Computed values

* tetragonal Co2B [I4/mcm, tetragonal], ε_biax = -1.5% in the (001) plane: DFT-PBE volume 8.6 Å³ per atom [observed: unstrained Co2B (I4/mcm): volume = 8.85 Å³/atom (diffraction)]
* trigonal Cu3Mn3BiSb2 [P3m1, trigonal]: DFT-PBEsol net magnetic moment 1.44 μB per atom
* HfMoS2Te2 [P3m1], +0.8% biaxial strain in the (0001) plane: rev-vdW-DF2 density of states within about 0.2 eV of the Fermi level 0.392 states/eV per atom, energy relative to the unstrained cell 1.031 meV/atom, mean in-plane stress, positive in tension 0.950 GPa
* tetragonal MoTiTe4 [P4/mmm, tetragonal], +1.5% (001) biaxial strain, out-of-plane dimension fixed: WC density of states within about 0.2 eV of the Fermi level 1.075 states/eV per atom, spin polarisation near the Fermi level 11.61 %, largest spin moment on one atom 1.417 μB
* orthorhombic AlPS4 [I222, orthorhombic], ε_biax = +2.4% in the (001) plane: r2SCAN+D3(BJ) longest distance from S to its first shell of neighbours 2.266 Å, strain normal to the (001) plane -2.938 %
* Al2NP [R-3m], -0.75% uniaxial strain along [1-100]: PET-OMat-S (machine-learned potential) volume 12.0 Å³ per atom
* Na2Cd3Te4 [P-43m]: PET-OMat-S (machine-learned potential) formation energy -0.58 eV per atom
* Pd3Nb2Se8 [Pbam]: PET-OMat-S (machine-learned potential) formation energy -0.63 eV per atom